First-principles data

| Compound | Space group | Case | experiment | Theory | Remark | Result |
|---|---|---|---|---|---|---|
| W$_{3}$ZrSe$_{8}$ | Pmm2 | -1% uniaxial strain parallel to [001] | - | PBE+D3(BJ) | - | N(E) within ~0.4 eV of E$_{F}$ 0.324 states/eV per atom; strain energy per atom 1.152 meV per atom; stress along the uniaxial loading direction (positive for tension) -1.652 GPa |
| CoBi$_{2}$O$_{6}$ | P4$_{2}$/mnm | keeping the CoSb$_{2}$O$_{6}$ lattice | - | PBE+U | - | N(E) within ~0.4 eV of E$_{F}$ 0.203 states/eV per atom |
| SiSn | Cm | (001) biaxial strain, ε = +1% | - | revTPSS | doubtful | N(E) within ~0.4 eV of E$_{F}$ 0.429 states/eV per atom; strain energy per atom 0.805 meV per atom |
| Mo$_{3}$SnS$_{8}$ | P-6m2 | - | - | DFT-LDA | - | N(E) within ~0.4 eV of E$_{F}$ 0.085 states/eV per atom |
| WSnS$_{4}$ | Imma | - | - | DFT-LDA | - | N(E) within ~0.4 eV of E$_{F}$ 0.384 states/eV per atom |
| HfZr2N3 | C2/c | - | - | GGA-PBE | - | N(E) within ~0.4 eV of E$_{F}$ 0.309 states/eV per atom |
| ScBP$_{2}$ | P3m1 | - | - | DFT-LDA | - | N(E) within ~0.4 eV of E$_{F}$ 0.420 states/eV per atom |
| Au$_{2}$Ag$_{3}$In$_{5}$Sn$_{2}$ | Cm | - | - | optB88-vdW | - | N(E) within ~0.4 eV of E$_{F}$ 0.362 states/eV per atom |
| palladium disulfide | Pa-3 | keeping the PdSe$_{2}$ lattice | - | GGA-PBEsol | - | N(E) within ~0.4 eV of E$_{F}$ 0.608 states/eV per atom; C$_{11}$ -0.80 GPa; C$_{12}$ 66.99 GPa; C$_{44}$ 29.40 GPa |
| Fe$_{2}$Ge$_{3}$Si | Fmm2 | applied [001]–[010] shear of +3% | - | GGA-PBEsol | - | N(E) within ~0.4 eV of E$_{F}$ 0.462 states/eV per atom; maximum local spin moment 1.186 μ_B; strain energy per atom 4.946 meV per atom; shearing stress 3.919 GPa |
| Ni4GeSi | Pmc21 | - | - | optB88-vdW | - | N(E) within ~0.4 eV of E$_{F}$ 0.429 states/eV per atom |
| VTaO$_{4}$ | I-4m2 | ferromagnetic | - | WC | - | N(E) within ~0.4 eV of E$_{F}$ 0.460 states/eV per atom; spin polarisation near the Fermi level 89.92 %; maximum local spin moment 1.618 μ_B |
| BaZrNi$_{10}$ | P6/mmm | - | - | GGA-PBE | - | N(E) within ~0.4 eV of E$_{F}$ 1.175 states/eV per atom; spin polarisation near the Fermi level -34.95 %; maximum local spin moment 0.406 μ_B |
| Ge4WPbO8 | P2/m | - | - | GGA-PBEsol | - | N(E) within ~0.4 eV of E$_{F}$ 0.169 states/eV per atom |
| Cu2CoSnSe4 | Fmm2 | at 1.5 GPa | - | GGA-PBEsol | - | N(E) within ~0.4 eV of E$_{F}$ 0.491 states/eV per atom; maximum local spin moment 1.740 μ_B |
| Bi$_{2}$Se | P-3m1 | - | - | r2SCAN+D3(BJ)-ATM+SOC | - | N(E) within ~0.4 eV of E$_{F}$ 0.342 states/eV per atom |
| Ta$_{3}$Nb$_{4}$Ru$_{7}$ | P4mm | (001) biaxial strain, ε = +1.5% | - | GGA-PBEsol | - | N(E) within ~0.4 eV of E$_{F}$ 0.982 states/eV per atom |
| Sc$_{2}$Pt$_{8}$GaSb | R3m | - | - | GGA-PBE | - | N(E) within ~0.4 eV of E$_{F}$ 0.461 states/eV per atom |
| kagome iron germanide | - | ISPIN = 1 | - | GGA-PBE | doubtful | N(E) within ~0.4 eV of E$_{F}$ 1.533 states/eV per atom |
| iron chromium sulfide | Fd-3m | +2.4% uniaxial strain parallel to [110] | unstrained FeCr2S4 (Fd-3m): ordered moment = 4.2 μB (powder, for Fe, neutron diffraction) | DFT-LDA | - | N(E) within ~0.4 eV of E$_{F}$ 0.649 states/eV per atom; spin polarisation near the Fermi level 68.68 %; maximum local spin moment 2.624 μ_B |
| MnFeAu$_{2}$ | Pmmm | keeping the MnFePt$_{2}$ lattice | - | GGA-PBEsol | - | N(E) within ~0.4 eV of E$_{F}$ 1.073 states/eV per atom; maximum local spin moment 3.467 μ_B |
| manganese(II) telluride | Cmcm | -1.2% uniaxial strain parallel to [010] | unstrained MnTe (NiAs type, P63/mmc): ordered moment = 5 μB (for Mn) | GGA-PBE | - | N(E) within ~0.4 eV of E$_{F}$ 0.545 states/eV per atom; maximum local spin moment 4.166 μ_B |
| RhCo | R-3m | - | - | GGA-PBEsol | - | N(E) within ~0.4 eV of E$_{F}$ 1.411 states/eV per atom; maximum local spin moment 1.619 μ_B |
| Ga$_{3}$Al$_{3}$N$_{3}$As$_{2}$P | P31m | (0001) biaxial strain, ε = -3.6% | - | WC | - | N(E) within ~0.4 eV of E$_{F}$ 0.166 states/eV per atom |
| Ti$_{2}$TaVS$_{8}$ | Cmm2 | (100) biaxial strain, ε$_{∥}$ = +1.5%, ε$_{⊥}$ = 0 | - | GGA-PBEsol | - | N(E) within ~0.4 eV of E$_{F}$ 0.472 states/eV per atom; spin polarisation near the Fermi level 36.15 %; maximum local spin moment 1.038 μ_B; strain energy per atom 5.561 meV per atom; average in-plane normal stress (+ tensile, − compressive) 3.228 GPa |
| NbTi$_{3}$O$_{8}$ | Pmm2 | (010) biaxial strain, ε$_{∥}$ = +2.4%, ε$_{⊥}$ = 0 | - | PW91 | doubtful | N(E) within ~0.4 eV of E$_{F}$ 0.344 states/eV per atom |
| Fe6Co2PtNi3 | Pm | +1.2% biaxial strain in the (001) plane | - | GGA-PBE | - | N(E) within ~0.4 eV of E$_{F}$ 0.946 states/eV per atom; spin polarisation near the Fermi level -48.18 %; maximum local spin moment 2.706 μ_B; strain energy per atom 1.664 meV per atom; average in-plane normal stress (+ tensile, − compressive) 1.981 GPa |
| HfZr$_{5}$N$_{6}$ | C2/m | - | - | GGA-PBEsol | - | N(E) within ~0.4 eV of E$_{F}$ 0.309 states/eV per atom |
| RhCo$_{3}$ | P-6m2 | +3.6% uniaxial strain parallel to [0001] | - | GGA-PBEsol | - | N(E) within ~0.4 eV of E$_{F}$ 1.167 states/eV per atom; maximum local spin moment 1.645 μ_B; strain energy per atom 16.06 meV per atom; stress along the uniaxial loading direction (positive for tension) 12.66 GPa |
| InGaSe$_{2}$Te | P3m1 | - | - | r²SCAN | - | N(E) within ~0.4 eV of E$_{F}$ 0.256 states/eV per atom |
| manganese ditelluride | Pa-3 | - | - | GGA-PBE | - | N(E) within ~0.4 eV of E$_{F}$ 0.713 states/eV per atom; spin polarisation near the Fermi level -19.71 %; G$_{VRH}$ 24.51 GPa; isotropic Young's modulus in the Voigt–Reuss–Hill (VRH) scheme 62.61 GPa; C$_{11}$ 90.06 GPa; C$_{12}$ 25.21 GPa |
| Ag$_{9}$InBi$_{2}$ | P-6m2 | - | - | optB88-vdW | - | N(E) within ~0.4 eV of E$_{F}$ 0.321 states/eV per atom |